At the r2SCAN0 level, ordered ZnS0.5Se0.5 in P-4m2 (at 1.5 GPa) shows a calculated min. direct gap of 3.751 eV. At the r2SCAN+rVV10 level, ordered MoS0.25Te1.75 in P3m1 (uniaxially strained by -2% along [0001]) shows a lowest Γ-point phonon frequency excluding acoustic modes (imaginary reported as negative) of 18.22 1/cm. At the MS-B86bl level, HfSe3 in P21/m (-0.5% biaxial strain parallel to (001)) shows a calculated electronic band gap of 0.39 eV. In the lab, unstrained HfSe3 (P21/m) shows a band gap of 1.02 eV. According to vdW-DF-cx, ordered MgS0.6Se0.2Te0.2 in Imm2 (under +6.75% shear between [100] and [010]) has a strain energy of 3.814 meV atom⁻¹ and a τ of 0.717 GPa.